According to GLLB-SC, t-hafnia (remark: doubtful) has a mh* (harmonic average over directions) of 1.298 mₑ. According to PET-MAD-S 1.6 (machine-learned potential), AuAlCl4 (C2/m) (remark: doubtful: it includes the strain energy of another functional's geometry) has an E_f of -1.1 eV atom⁻¹. According to GGA-PBEsol, tetragonal ordered Sn0.5Ge0.5O2 (P-421m) has a mh* (harmonic average over directions) of 1.424 mₑ. According to GGA-PBE, monoclinic Ru2PtPdSi4 (Pm) has a ⟨dNN⟩ (Pd site, 6-fold coordination) of 2.496 Å. At the GGA-PBE level, orthorhombic Ni3Cu3Sn2 (Pmm2) (+2.4% uniaxial strain along [001]) shows a lattice constant a of 4.319 Å, a b of 5.371 Å, a cell length c of 4.754 Å, a density of 9.096 g/cm3, an average nearest-neighbor distance of 2.621 Å and a shortest Ni nearest-neighbour distance of 2.582 Å. At the r²SCAN level, LaBiAl2O6 (P4/nbm) shows an E_f of -3.0 eV atom⁻¹. Experiment gives InN (P63mc) a volume of 15.39 Å³/atom (diffraction). According to GGA-PBE, rocksalt indium nitride (Fm-3m) has a volume of 13 Å^3/atom. At the GGA-PBE level, orthorhombic TiW2NbSi4 (Pmm2) (+2.4% uniaxial strain along [100], other dimensions held) shows a computed bandgap of 0.0 eV. At the GGA-PBEsol level, hexagonal Sc2GaN3 (P63/mmc) shows a density of 4.488 g/cm3, an average nearest-neighbor distance of 2.079 Å, a lattice constant a of 3.600 Å and a cell length c of 13.30 Å. At the PBE0@PBE level, monoclinic Rb2GeS3 (C2/m) (+1% biaxial strain in the (100) plane, other dimensions held) shows a computed bandgap of 4.1 eV. According to GGA-PBEsol, monoclinic HfGe2SiO8 (Pm) (+0.8% biaxial strain in the (001) plane) has a computed bandgap of 1.8 eV. According to MACE-MPA-0 (machine-learned potential), BaAuInAs2 (P3m1) (+3% uniaxial strain along [0001], other dimensions held) (remark: without LO-TO splitting) has a highest phonon wavenumber at q = 0 (without LO–TO splitting) of 150 1/cm. According to GGA-PBE, trigonal Hg2ZnSTe2 (P3m1) has an E_f of -0.2 eV atom⁻¹. Experimentally, Sc0.25Al0.75N (wurtzite, P63mc) has a static permittivity of 12.5 (film, along c, impedance spectroscopy). At the PW91 level, cubic ordered Sc0.25Al0.75N (Pm-3m) (at 4 GPa) shows a static dielectric constant κ of 35. At the PET-MAD-S 1.6 (machine-learned potential) level, hexagonal K6HgTe4 (P63mc) shows a lowest ω_opt(Γ) (< 0 if imaginary) of 31.63 1/cm. At the GLLB-SC level, cubic LiBaTiBiO6 (F-43m) (at 12 GPa) shows a conduction-band effective mass of 0.42 mₑ. At the GGA-PBE level, orthorhombic La3MnNi3 (Cmcm) shows an E_f of -0.2 eV atom⁻¹. At the GGA-PBEsol level, GeY2S4 (I-4m2) shows a volume of 23 Å^3/atom. According to r²SCAN+rVV10, trigonal ordered Hf0.25Zr0.75Se2 (P-3m1) (+1% biaxial strain in the (0001) plane) has a volume of 26 Å^3/atom. According to AM05, MgSnS3 (P1) has a computed bandgap of 0.7 eV. At the MACE-MPA-0 (machine-learned potential) level, cubic NbAg3 (Pm-3m) (remark: without LO-TO splitting) shows a highest phonon wavenumber at q = 0 (without LO–TO splitting) of 146 1/cm. At the DFT-LDA level, orthorhombic ordered Hf0.5Ti0.5Si (Pmc21) (+3% biaxial strain in the (001) plane) shows a longest Hf–X distance (X = first-shell neighbor) of 2.903 Å and a (001) out-of-plane strain of -2.460 %. At the GGA-PBE level, a sheet of Ge4S2SeTe shows a mh* (harmonic average over directions) of 0.397 mₑ. Experiment gives HfN (Fm-3m) a formation enthalpy of -374 kJ/mol (298 K). At the r²SCAN level, HfN (P-6m2) (remark: doubtful: it includes the strain energy of another functional's geometry) shows an E_f of -1.5 eV atom⁻¹.